Simulation summary

orthorhombic NbMoN₂ [#25], (001)-plane biaxial strain: -1.2% | optB88-vdW | average DOS within approximately ±0.2 eV of the Fermi level: 0.411 states/eV per atom | ΔE vs. the undeformed cell: 7.465 meV/atom | average in-plane stress (tensile positive): -9.245 GPa
PtS2 [P-3m1] | PBE+D3(BJ) | cell volume per atom: 17.2 Å^3/atom [experiment: volume = 18.26 Å³/atom (diffraction)]
rhombohedral CaSnO₂ [#160], cell parameters taken from BaSnO₂ | DFT (PBE) | mean NN distance: 2.257 Å | Ca-site bond length averaged over the 4 nearest neighbours: 2.524 Å
monoclinic ordered Hf₀.₂₅Zr₀.₇₅O₂ [#3] | r2SCAN meta-GGA (remark: doubtful) | reciprocal of the direction-averaged inverse hole effective mass: 2.639 m_0